Calculated properties

## NO3Y3 in R-3m, No. 166
DD-r²SCANH results
calculated widest gap near the Fermi level: 3.978 eV
calculated gap between filled and empty levels: 3.978 eV

## Fe3Si in Fm-3m
mBEEF results
density of states within about 0.4 eV of the Fermi level: 0.733 states/eV per atom
spin polarisation near the Fermi level: -16.25 %
largest spin moment on one atom: 2.630 μB
measured: ordered moment = 2.4 μB (for Fe)